First-principles data

When VInSbF6 [P3] (spins parallel) is calculated with LDA, the net moment is 0.33 μB/atom.

When SO$_2$ [Ima2, #46] is calculated with revTPSS, the calculated smallest direct gap is 3.571 eV.

We ran r²SCAN on LuGaF$_6$ [R-3, #148] (remark: doubtful: two programs disagree under PBEsol) and found that its mean distance to the nearest neighbour is 1.926 Å, its lattice constant a is 5.290 Å and its lattice constant c is 14.07 Å.

We ran SOGGA11 on NbCoNiAl [F-43m] (-1.5% biaxial strain in the (001) plane) and found that its density of states within about 0.2 eV of the Fermi level is 1.067 states/eV per atom, its mean Fermi velocity is 1.900 10⁵ m/s, its spin polarisation near the Fermi level is -25.34 %, its largest spin moment on one atom is 0.503 μB, its magnetocrystalline anisotropy (positive for an easy axis) is 0.002 meV/atom and its magnetocrystalline anisotropy per volume (positive for an easy axis) is 0.020 MJ/m³.

When TiSe$_2$ [P6$_3$/mmc, #194] is calculated with HSE06+D3(BJ) (remark: doubtful), the calculated band gap is 0.28 eV. In the lab, TiSe2 (1T, normal (undistorted) phase, P-3m1) shows a band gap of 0.08 eV (single crystal, ARPES).

We ran r²SCAN on Li$_3$Ba$_2$SrAsSb$_2$ [Amm2, #38] and found that its volume is 30.0 Å³/atom.

We ran rVV10 on C$_2$H$_{10}$N$_2$OTe$_3$W [P2$_1$/c, #14] and found that its bulk modulus is 17 GPa.

When TiCr$_5$Ga$_2$ [P-4m2, #115] (uniaxial strain ∥ [100]: -1.5%) is calculated with r²SCAN, the density is 7.530 g/cm³, the longest distance from Ti to its first shell of neighbours is 2.334 Å and the mean transverse strain is 0.522 %.